DFT results

| Formula | Space group | System | Method | Result | observed |
|---|---|---|---|---|---|
| SnSi2O6 | C2 | N incorporated on the O sublattice (NO) (site 2 of 3), substituted fraction x = 1/24 | PBEsol | lattice constant a 9.404 Å; lattice constant b 4.876 Å; lattice constant c 5.506 Å; mean distance from the doped site to its 2 nearest neighbours 1.771 Å; change in volume per atom -2.422 % | - |
| ordered Hg0.25Zn0.75S0.5Te0.5 | P3m1 | Sb incorporated on the Te sublattice (SbTe) (site 1 of 4), substituted fraction x = 1/12 | PBEsol | lattice constant a 4.116 Å; lattice constant c 27.26 Å; mean distance from the doped site to its 4 nearest neighbours 2.572 Å; change in volume per atom -0.345 % | - |
| tantalum tungsten oxide (TaWO4) | Cmmm | - | r²SCAN | lattice constant a 7.015 Å; lattice constant b 7.055 Å; lattice constant c 2.756 Å | - |
| ordered CuIn0.25Ga0.75O2 | P2/m | - | r²SCAN | lattice constant a 5.305 Å; lattice constant b 3.044 Å; lattice constant c 11.47 Å; β of the conventional cell 90.26 ° | - |
| Pt-Cu-Al compound Pt5Cu3Al2 | C2/m | Au incorporated on the Pt sublattice (AuPt) (next to 6 Cu and 6 Pt), substituted fraction x = 1/15 | PBEsol | lattice constant a 4.837 Å; lattice constant b 13.94 Å; lattice constant c 4.433 Å; mean distance from the doped site to its 12 nearest neighbours 2.717 Å; change in volume per atom 0.602 % | - |
| Fe6SnBi | P-6m2 | - | PBEsol | lattice constant a 5.523 Å; lattice constant c 4.249 Å; density 9.804 g/cm³; mean distance to the nearest neighbour 2.513 Å; mean distance from Sn to its 12 nearest neighbours 2.767 Å | - |
| anhydrite (CaSO4) | - | - | PBEsol | lattice constant a 6.994 Å; lattice constant b 6.183 Å; lattice constant c 7.003 Å | a = 6.97, b = 6.23, c = 6.98 Å (diffraction, on the paper's own axes) |
| Ni-Pd compound NiPd | R-3m | - | PBE | lattice constant a 2.697 Å; lattice constant c 12.71 Å; density 10.27 g/cm³; mean distance to the nearest neighbour 2.629 Å; shortest distance between two atoms 2.629 Å | - |
| cadmium tin telluride (Cd3SnTe4) | P4/mmm | Sb incorporated on the Sn sublattice (SbSn), substituted fraction x = 1/4 | r²SCAN | lattice constant a 4.345 Å; lattice constant c 12.32 Å; change in volume per atom 0.063 % | - |
| hafnium ruthenium phosphide (HfRuP) | P31m | B incorporated on the P sublattice (BP) (next to 6 Hf and 3 Ru), substituted fraction x = 1/9 | r²SCAN | lattice constant a 6.433 Å; lattice constant c 3.688 Å; mean distance from the doped site to its 9 nearest neighbours 2.527 Å; change in volume per atom -1.054 % | - |
| PtNiSi2 | - | (010) film, about 11 Å thick (on the ordered crystal's own axes) | PBEsol | lattice constant a 3.497 Å; lattice constant b 5.759 Å; mean distance to the nearest neighbour 2.329 Å; height between the outermost atoms 9.564 Å | - |
| platinum telluride (PtTe) | R-3m | - | PBEsol | lattice constant a 3.957 Å; lattice constant c 19.89 Å; density 11.92 g/cm³; mean distance to the nearest neighbour 2.596 Å; shortest distance between two atoms 2.596 Å | a = 3.963, c = 19.983 Å (ZrCl type, monoclinic structure described in idealised rhombohedral symmetry, hexagonal axes) |
| Li-Al compound Li5Al4 | P-3m1 | - | PBEsol | lattice constant a 4.443 Å; lattice constant c 8.387 Å; density 1.652 g/cm³; mean distance to the nearest neighbour 2.721 Å; shortest distance between two atoms 2.714 Å | - |
| SnSi3Ge4 | P3m1 | P substituting for Ge (site 2 of 4), 1 in 16 | LDA | lattice constant a 3.965 Å; lattice constant c 13.09 Å; mean distance from the doped site to its 4 nearest neighbours 2.493 Å; change in volume per atom -0.532 % | - |
| Hf2Zr2CN3 | R-3m | - | PBE | lattice constant a 3.251 Å; lattice constant c 31.88 Å | - |
| ordered SnS1.5Se0.5 | P3m1 | biaxially strained by +1% in the (0001) plane | PBE+D3(BJ) | lattice constant a 3.746 Å; lattice constant c 11.64 Å | - |
| titanium platinum silicide (TiPt7Si8) | Pm | - | r²SCAN | lattice constant a 8.243 Å; lattice constant b 3.584 Å; lattice constant c 8.248 Å | - |
| InS | Pnnm | Pb substituting for In, 12.5% Pb | r²SCAN | lattice constant a 4.300 Å; lattice constant b 11.19 Å; lattice constant c 4.005 Å; mean distance from the doped site to its 4 nearest neighbours 2.854 Å; change in volume per atom -3.037 % | - |
| Ba-Mg-Bi compound BaMg2Bi2 | P-3m1 | Sn incorporated on the Bi sublattice (SnBi), substituted fraction x = 1/12 | PBEsol | lattice constant a 4.848 Å; lattice constant c 8.154 Å; mean distance from the doped site to its 4 nearest neighbours 2.884 Å; change in volume per atom -0.313 % | - |
| Co-Ag-Al compound CoAgAl2 | P4/mmm | Au incorporated on the Ag sublattice (AuAg), 1 in every 8, with -3% equibiaxial strain parallel to (001) in the ordered crystal's frame | PBEsol | lattice constant a 2.764 Å; lattice constant c 7.032 Å; mean distance from the doped site to its 12 nearest neighbours 2.819 Å; change in volume per atom -0.125 % | - |
| Ti4Ge3Si5 | C2 | Sb substituting for Si (next to 3 Ge, 2 Si and 5 Ti), 6.67% Sb | r²SCAN | lattice constant a 4.913 Å; lattice constant b 8.441 Å; lattice constant c 8.650 Å; mean distance from the doped site to its 10 nearest neighbours 2.796 Å; change in volume per atom 1.962 % | - |
| Cd3Zn3S4Se2 | P3m1 | Al incorporated on the Cd sublattice (AlCd) (site 2 of 3), substituted fraction x = 1/9 | PBEsol | lattice constant a 4.015 Å; lattice constant c 19.75 Å; mean distance from the doped site to its 4 nearest neighbours 2.371 Å; change in volume per atom -0.074 % | - |
| Sr-Zn compound SrZn13 | Fm-3c | - | PBEsol | lattice constant a 12.02 Å | a = 12.22 Å (NaZn13 type (D2_3)) |
| aluminum boride (AlB2) | P6/mmm | Fe incorporated on the Al sublattice (FeAl), substituted fraction x = 1/8 | PBEsol | lattice constant a 2.984 Å; lattice constant c 3.210 Å; mean distance from the doped site to its 12 nearest neighbours 2.332 Å; change in volume per atom -2.549 % | - |